We ran Boltzmann equation in r²SCAN on yttrium pentaphosphate (YP5O14) in Pnma, no. 62 and found that its wave-like tunneling fraction of the lattice thermal conductivity at 300 K from the Boltzmann transport equation with r2SCAN is 26.87 % and its average relative linewidth ⟨Γ/ω⟩ at 300 K from the r2SCAN phonon Boltzmann equation is 2.20 %.
When BaCa2Si3O9 in P-1 is calculated with HSE06 hybrid DFT, the theoretical bandgap is 6.51 eV.
As measured, Nb3Te4 (P63/m) has a bulk modulus of 70 GPa (synchrotron powder X-ray diffraction in a diamond anvil cell). We ran r²SCAN+rVV10 on Nb3Te4 (niobium telluride) in P63/m, no. 176 and found that its compression modulus is 66 GPa.
When farringtonite (trimagnesium phosphate) is calculated with HSE06 hybrid DFT, the theoretical bandgap is 7.09 eV.
When AcPtAl3 in I4mm is calculated with r2SCAN meta-GGA, the net magnetization is 0.00 μB/atom.
We ran r2SCAN meta-GGA on BaSrPb2O6 in Pmn21 and found that its net magnetization is 0.00 μB/atom.
We ran DFT-LDA on intermetallic UNi4Al in F-43m, no. 216 and found that its net magnetization is 0.00 μB/atom.
We ran r2SCAN meta-GGA on alpha-gallium trifluoride and found that its G is 51 GPa and its modulus of elasticity is 110 GPa.
We ran r²SCAN+rVV10 on a (010)-oriented surface of KCdAuSe2 (potassium cadmium gold selenide) in Cmme, no. 67 (remark: may be polar) and found that its specific surface energy is 0.80 J m-2.
When CaLaCrTiO6 in Pc, no. 7 is calculated with r2SCAN meta-GGA (remark: without LO-TO splitting), the top zone-centre optical mode is 762 1/cm.
When YZr4O9 (yttrium zirconium oxide) in P1, no. 1 is calculated with HSE06 hybrid DFT, the theoretical bandgap is 0.96 eV.
When a (130)-oriented surface of intermetallic PrIrIn2 in Cmcm, no. 63 is calculated with r2SCAN meta-GGA, the specific surface energy is 0.98 J m-2.
When a (10-11)-oriented surface of 8H hexagonal barium manganite is calculated with r²SCAN+U (remark: may be polar), the specific surface energy is 1.07 J m-2.
We ran r2SCAN meta-GGA on ZnBeSe2 (zinc beryllium selenide) in P-4m2, no. 115 and found that its cell volume per atom is 19.9 Å^3/atom.
We ran strained cells' levels (r²SCAN, without spin-orbit coupling) on trilead diarsenate (Pb3(AsO4)2) in C2/c, no. 15 and found that its electron DP constant is 1.6 eV.
When intermetallic Mg3Cu4Al2 in C2/m, no. 12 is calculated with r2SCAN meta-GGA, the current spin polarization (I_maj − I_min)/(I_maj + I_min) is 0.00 %, the minimum plasma frequency over all directions is 4.60 eV, the maximum plasma frequency over all directions is 5.04 eV, the ρ × λ is 16.8 10⁻¹⁶ Ω m², the resistivity–mean free path product along the most favorable axis is 16.0 10⁻¹⁶ Ω m² and the worst-axis ρλ product is 17.8 10⁻¹⁶ Ω m².